Formula	Space group	System	Functional	Remark	Result	observed
CrCo2In	Fm-3m, #225	-	r²SCAN	-	ΔEf 0.23 eV/atom	-
AlNbO4	F-43m	-	BEEF-vdW	-	ΔEf -2.88 eV/atom	-
Ti4Pt4In2BiSb	I-4, #82	+3% uniaxial strain along [110]	r²SCAN	without LO-TO splitting	top zone-centre optical mode 254 1/cm	-
RbMgH2F	P4/mmm, #123	+2.25% uniaxial strain along [110]	PBEsol+D4	-	static εr 8.8	-
RbKCdO2	I4mm, #107	-	RPA@r²SCAN	-	ΔEf -1.24 eV/atom	-
Pb3CdS4	R-3m, #166	-	GGA-PBEsol	-	hole conductivity effective mass (directional harmonic mean) 0.281 m_e; Hill-averaged shear modulus GH 26.53 GPa; E_VRH 70.12 GPa; C11 96.18 GPa; C12 49.46 GPa	-
delafossite AgAlO2	R-3m, #166	-1.5% biaxial strain in the (10-10) plane	HSE	-	calculated smallest direct gap 4.092 eV	-
Rh3Zn	P63/mmc, #194	-	GGA-PBEsol	-	mean density of states in a window of roughly ±0.2 eV centred on EF 1.334 states/eV per atom	-
LiZn2InSe4	I-42m, #121	-	HISS	-	V/N 24.1 A^3/atom	-
rock-salt PbTe	Fm-3m, #225	+3.6% uniaxial strain along [111]	SG4	doubtful	ε∞ (isotropic average) 30.07; directionally averaged long-wavelength refractive index 5.484	unstrained PbTe (Fm-3m): electronic permittivity 32.8, refractive index 5.7 (infrared)
PtTe2	P-3m1, #164	-2.4% biaxial strain in the (0001) plane	PBEsol+SOC	doubtful: it relaxed to a cell whose proportions differ from the given one's by over 8%	mean density of states in a window of roughly ±0.2 eV centred on EF 0.463 states/eV per atom; avg. Fermi velocity vF 5.548 10⁵ m/s; strain energy 14.53 meV per atom; average in-plane stress (tensile positive) -3.939 GPa	-
KRbLi2ZrTe4	P2, #3	-	r²SCAN	-	conduction-band effective mass 1.09 m_e	-
ZrWSe2Te2	P3m1	-	HISS	-	calculated band gap 0.00 eV	-
D022 VNi3	-	+0.75% biaxial strain in the (001) plane	GGA-PBEsol	without LO-TO splitting	top zone-centre optical mode 271 1/cm	-
SrCaCd2	Amm2, #38	-	LDA	doubtful: it relaxed to a cell whose proportions differ from the given one's by over 8%	ΔEf -0.32 eV/atom	-
TaPtAl	F-43m, #216	-3.6% uniaxial strain along [110]	M06-2X	doubtful	calculated band gap 3.00 eV	-
Ga5N2P3	R3m, #160	-	r²SCAN	without LO-TO splitting	top zone-centre optical mode 637 1/cm	-
Li2LaBiSeS3	Pm, #6	-	GGA-PBEsol	-	polycrystalline longitudinal elastic wave velocity vl 3.574 km s⁻¹; polycrystalline transverse sound velocity 1.836 km s⁻¹; θD^el 217.8 K	-
L10 CoPt	P4/mmm	+1% uniaxial strain along [001]	r²SCAN	-	cell length a 2.666 Å; c lattice constant 3.768 Å; density ρ 15.75 g/cm³; mean nearest-neighbour distance 2.665 Å; min. Pt–1NN distance 2.665 Å; maximum distance from Pt to its first-shell neighbors 2.666 Å	unstrained CoPt (P4/mmm): a = 2.691, c = 3.684 Å (diffraction); unstrained CoPt (phase not stated): density 15.7 g/cm³ (X-ray density)
MgCu2GeSe3Te	Cm, #8	-	GGA-PBEsol	-	bulk modulus B 60 GPa	-
Mg2Hg2ZnS5	R3m	-0.75% biaxial strain in the (11-20) plane	HSE	-	V/N 23.2 A^3/atom	-
SnGeSSe	Pmmn, #59	at 0.5 GPa	GGA-PBEsol	-	lowest ω_opt(Γ) (< 0 if imaginary) -54.66 1/cm	-
ZrRhBi	F-43m, #216	on the lattice of ZrRhSb	MS0	-	calculated smallest direct gap 1.768 eV	-
Co2GaAl	P4/mmm, #123	-	GGA-PBEsol	-	ΔEf -0.48 eV/atom	-